Calculated properties

Formula; Symmetry; Case; experimental value; Theory; Remark; Result
PbHgS2; P3m1, no. 156; -; -; DFT (PBEsol); -; hole effective mass (harmonic mean over directions) 0.759 m0
fluorite CaF2; -; -; volume 13.58 Å³/atom (diffraction); DFT-LDA; -; volume per atom 12.6 Å³/atom
Ta5Co; P4/mmm, no. 123; -; -; r2SCAN+rVV10; -; near-Fermi-level density of states (DOS, window half-width ≈ 0.4 eV) 0.955 states/eV per atom
ZnPd2Cu; Fm-3m; -0.8% biaxial strain in the (110) plane; -; HSE03; -; wavenumber of the lowest-lying optical phonon at the Brillouin zone centre (negative if imaginary) 152.6 1/cm
In5AlN3P3; P3m1; -; -; DFT (PBEsol); -; volume per atom 19.2 Å³/atom
RbLiZnS2; C2/c, no. 15; -; -; r2SCAN+SOC; -; volume per atom 22.3 Å³/atom
ZrTe; I41md, no. 109; -; -; rev-vdW-DF2; without LO-TO splitting; highest Γ-point phonon frequency 212 1/cm
Ba2Cu2Cd2S5; C2/m, no. 12; -; -; r2SCAN meta-GGA; -; "wavenumber of the lowest-lying optical phonon at the Brillouin zone centre (negative if imaginary) 41.10 1/cm; mean clamped-ion dielectric constant 6.196; directionally averaged long-wavelength refractive index 2.489"